DFT results

Q: What does PBEsol give for orthorhombic Ag-Cd-Sn compound Ag5CdSn2 [Pmm2]?
A: The bulk modulus B is 90 GPa.

Task: estimate the HSE06@PBE result for rhombohedral Ru4Ge3C [R3] (+0.5% uniaxial strain parallel to [0001]) (remark: doubtful: the step to a band edge, which was taken from another method's bands, may not hold here).
Answer: computed minimum direct band gap 0.566 eV

Task: estimate the PBE0 result for WSTe [R3m] (at 4 GPa).
Answer: computed band-gap energy 1.37 eV

Task: estimate the LDA result for Sc2ZnSiO6 [P21/c] (+2.25% shear strain between [100] and [010]).
Answer: computed band-gap energy 4.28 eV

Task: estimate the PBEsol result for orthorhombic GaSb3SeTe5 [Imm2] (under uniaxial strain of +2% in the [010] direction, other dimensions fixed).
Answer: strain energy 4.861 meV per atom and applied uniaxial stress (σ > 0 for tension) 2.501 GPa

Q: What does WC give for orthorhombic WGeO4 [Pnna] (+1% (010) biaxial strain)?
A: The computed band-gap energy is 1.36 eV.

Task: estimate the r2SCAN result for hexagonal Sr2Y2CP2 [P-6m2] (remark: doubtful: it includes the strain energy of another functional's geometry).
Answer: E_f -0.70 eV/atom

Q: What does LDA give for In3AlAs4 [Pmmm] (on the lattice of In3AlSb4)?
A: The DOS within ~0.2 eV of EF is 0.413 states/eV per atom.

Q: What does r²SCAN+rVV10 give for trigonal WSnSe4 (tungsten tin selenide) [P3m1]?
A: The cell length a is 3.617 Å, the unit cell dimension c is 12.53 Å, the density is 7.234 g/cc and the mean nearest-neighbour distance is 2.620 Å.

Q: What does MACE-MPA-0 (machine-learned potential) give for monoclinic TiSiO4 [P2]?
A: The cell volume per atom is 16.9 A^3/atom.

Task: estimate the PBE result for orthorhombic W-Ti-Ir-Co compound WTiIr2Co4 [Amm2].
Answer: DOS within ~0.2 eV of EF 0.756 states/eV per atom

Q: What does PBEsol give for orthorhombic Lu-Y-In-Ga compound LuYIn4Ga2 [Pmm2] (+3% (001) biaxial strain, out-of-plane dimension fixed)?
A: The mean nearest-neighbour distance is 3.137 Å, the distance from yttrium to the closest atom in its first coordination shell is 3.117 Å and the maximum distance from Y to its first-shell neighbors is 3.236 Å.

Q: What does PBE give for an atomically thin sheet of NbSe2 (niobium selenide) (in-plane εxx = εyy = -1.5%)?
A: The work function is 5.48 eV.

Q: What does PBE0@PBE give for quartz-type AlAsO4 (+4.5% (0001) biaxial strain)?
A: The computed band-gap energy is 6.64 eV.

Q: What does PBE give for rhombohedral Mn3Cu2O5 (manganese copper oxide) [R-3m]?
A: The magnetic moment per atom is 1.30 μ_B/atom.

Q: What does PBE give for monoclinic Sc5In2N7 (scandium indium nitride) [C2/m] (ordered C2/m structure with 48% unlike-atom pairs)?
A: The E_f is -1.22 eV/atom.

Q: What does r2SCAN give for trigonal In2AlAs3 (indium aluminum arsenide) [P3m1]?
A: The cell volume per atom is 26.5 A^3/atom.

Task: estimate the rev-vdW-DF2 result for monoclinic K4P3Cl3 [Cm] (remark: doubtful: it relaxed to a cell whose proportions differ from the given one's by over 8%).
Answer: electron effective mass m* 1.14 mₑ

Task: estimate the optB88-vdW result for LaBiAl2O6 [R32].
Answer: E_f -3.04 eV/atom

Q: What does LDA give for an atomically thin sheet of MoTe2 (molybdenum telluride) (remark: doubtful)?
A: The DOS within ~0.2 eV of EF is 0.239 states/eV per atom.

Q: What does r²SCAN+D4 give for hexagonal ordered InSe0.5S0.5 [P-6m2]?
A: The harmonic average of the effective mass of holes over crystal directions is 0.255 mₑ.

Q: What does PBEsol give for Sr2ZnOsO6 [Fm-3m]?
A: The cell volume per atom is 12.4 A^3/atom.

Q: What does revPBE give for an atomically thin sheet of NiI2 (nickel iodide)?
A: The magnetic moment per atom is 0.67 μ_B/atom.

Measurements on unstrained BN (F-43m) find a volume of 5.91 Å³/atom (diffraction).
Task: estimate the PBEsol result for w-BN [P63mc] (+2% biaxial strain in the (10-10) plane).
Answer: cell volume per atom 6.1 A^3/atom

Task: estimate the PBEsol result for monoclinic ordered Mg0.75Cd0.125Zn0.125O [P2/m] (+1.5% (010) biaxial strain).
Answer: cell volume per atom 10.1 A^3/atom

Q: What does PBEsol give for Ca3PSb [Pmm2]?
A: The density is 2.692 g/cc, the mean nearest-neighbour distance is 2.901 Å, the cell length a is 4.564 Å, the cell length b is 5.253 Å, the unit cell dimension c is 7.022 Å and the Sb-site bond length averaged over the 6 nearest neighbours is 3.169 Å.

Q: What does PBE give for GaAlAs2 [P3m1]?
A: The lowest ω_opt(Γ) (< 0 if imaginary) is 63.30 cm⁻¹.

Task: estimate the vdW-DF-C09 result for triclinic NaBH8O7 [P-1].
Answer: computed band-gap energy 3.89 eV

Task: estimate the PBE result for rhombohedral TiCrO3 (titanium chromium oxide) [R32] (+3% (0001) biaxial strain).
Answer: cell length a 5.141 Å, unit cell dimension c 13.70 Å, density 4.698 g/cc, mean nearest-neighbour distance 2.018 Å, distance from chromium to the closest atom in its first coordination shell 2.005 Å and maximum distance from Cr to its first-shell neighbors 2.052 Å

Task: estimate the PBE0@PBE result for AlB5N6 [Amm2] (at 4 GPa).
Answer: computed minimum direct band gap 5.415 eV

Q: What does CHGNet 0.3.0+D3(BJ) (machine-learned potential) give for GaAl2N3 [Immm] (+0.8% uniaxial strain along [100])?
A: The strain energy is 0.514 meV per atom and the applied uniaxial stress (σ > 0 for tension) is 2.147 GPa.

Task: estimate the PBEsol result for trigonal InGa2P3 (indium gallium phosphide) [P3m1].
Answer: density 4.405 g/cc, mean nearest-neighbour distance 2.386 Å, cell length a 3.934 Å, unit cell dimension c 19.54 Å and P-site bond length averaged over the 4 nearest neighbours 2.422 Å